{"compound": "CdZn2Se3", "space_group": "Imm2", "system": "at 4 GPa", "method": "DFT-PBEsol", "mean atomic volume [Å³/atom]": 23}
{"compound": "Li6OTe2", "space_group": "Fm-3m", "method": "DFT-r2SCAN", "mean atomic volume [Å³/atom]": 18}
{"compound": "Ca2AuBi", "space_group": "Fm-3m", "method": "r²SCANh", "mean atomic volume [Å³/atom]": 27}
{"compound": "Sc3GaO", "space_group": "Pmmm", "method": "DFT-PBEsol", "mean atomic volume [Å³/atom]": 16}
{"compound": "MoP", "space_group": "P-6m2", "method": "DFT-PBEsol", "mean atomic volume [Å³/atom]": 14, "expt.": "volume 14.35 Å³/atom (diffraction)"}
{"compound": "Be3MgSeTe3", "space_group": "R3m", "method": "DFT-PBEsol", "mean atomic volume [Å³/atom]": 23}
{"compound": "Ge2STe", "space_group": "Cm", "system": "+1% biaxial strain in the (001) plane", "method": "WC", "mean atomic volume [Å³/atom]": 23}
{"compound": "Fr2Na3Cl5", "space_group": "C2/m", "method": "DFT-r2SCAN", "mean atomic volume [Å³/atom]": 31}
{"compound": "PtRu", "space_group": "R-3m", "method": "DFT (LDA)", "mean atomic volume [Å³/atom]": 14}
{"compound": "WCu", "space_group": "P4/mmm", "method": "DFT-r2SCAN", "mean atomic volume [Å³/atom]": 14}
{"compound": "ordered Ga0.75Al0.25P0.5As0.5", "space_group": "Fmm2", "method": "TM", "remark": "doubtful: the cell isn't fully relaxed", "mean atomic volume [Å³/atom]": 21}
{"compound": "MgP4", "space_group": "P21/c", "system": "under 10 GPa", "method": "DFT-r2SCAN", "mean atomic volume [Å³/atom]": 17, "expt.": "MgP4 (P21/c) at ambient pressure: volume 19.46 Å³/atom (diffraction)"}
{"compound": "ZrTi2InC", "space_group": "P4/mmm", "method": "PET-OMat-S (machine-learned potential)", "mean atomic volume [Å³/atom]": 17}
{"compound": "triclinic Mg2V2O7", "system": "biaxially strained by -3% in the (010) plane", "method": "DFT-r2SCAN", "mean atomic volume [Å³/atom]": 12, "expt.": "unstrained Mg2V2O7 (P-1): volume 12.13 Å³/atom (diffraction)"}
{"compound": "ordered Mg0.8Zn0.2Se", "space_group": "I-4m2", "method": "PET-OMat-S (machine-learned potential)", "mean atomic volume [Å³/atom]": 26}
{"compound": "SrCa2PbTe3Se", "space_group": "Pm", "method": "DFT-r2SCAN", "mean atomic volume [Å³/atom]": 33}
{"compound": "HfZr2Ru3", "space_group": "P4/mmm", "system": "-1.5% uniaxial strain along [001]", "method": "AM05", "mean atomic volume [Å³/atom]": 17}
{"compound": "ZrSnTaSe4Te2", "space_group": "Cm", "method": "DFT-HSE06", "mean atomic volume [Å³/atom]": 30}
{"compound": "WTiRu6", "space_group": "P-6m2", "method": "DFT-r2SCAN", "mean atomic volume [Å³/atom]": 14}
{"compound": "Ag6SbAsO8", "space_group": "P23", "method": "MACE-MPA-0 (machine-learned potential)", "mean atomic volume [Å³/atom]": 16}
{"compound": "Ir4Sb4TeSe3", "space_group": "R3", "method": "DFT-PBEsol", "mean atomic volume [Å³/atom]": 20}
{"compound": "Ag2HgGeTe4", "space_group": "I-42m", "method": "PBEsol+D3(BJ)", "mean atomic volume [Å³/atom]": 30}
{"compound": "Zr4RuCu", "space_group": "Cmmm", "method": "PET-OMAD-S (machine-learned potential)", "mean atomic volume [Å³/atom]": 19}
{"compound": "ZrFe4Au", "space_group": "F-43m", "method": "SCAN+rVV10", "mean atomic volume [Å³/atom]": 14}
{"compound": "Ta2HfC3", "space_group": "Immm", "method": "SG4", "mean atomic volume [Å³/atom]": 11}
{"compound": "MoWSe3Te", "space_group": "P3m1", "method": "r²SCAN+D3(BJ)", "mean atomic volume [Å³/atom]": 22}
{"compound": "In2Au3Sb5", "space_group": "R3m", "method": "DFT-PBEsol", "mean atomic volume [Å³/atom]": 31}
{"compound": "KCaYF6", "space_group": "P-6", "method": "DFT-r2SCAN", "mean atomic volume [Å³/atom]": 13}
{"compound": "Ta6TiVCo4", "space_group": "Amm2", "method": "PET-OMat-S (machine-learned potential)", "mean atomic volume [Å³/atom]": 15}
{"compound": "MgPt2In", "space_group": "P4/mmm", "method": "SOGGA", "mean atomic volume [Å³/atom]": 16}
{"compound": "Au2CdSnTe4", "space_group": "I-42m", "method": "DFT-r2SCAN", "mean atomic volume [Å³/atom]": 33}
{"compound": "Sc6CoIr3Sn2", "space_group": "I4mm", "method": "SevenNet-0 (machine-learned potential)", "mean atomic volume [Å³/atom]": 19}